Simulation summary

crystal; symmetry; theory; volume per atom [Å³ per atom]; experimental value
PtGe (platinum monogermanide); P6₃/mmc, No. 194; r²SCAN; 17; PtGe (Pnma): volume 16.08 Å³/atom (diffraction)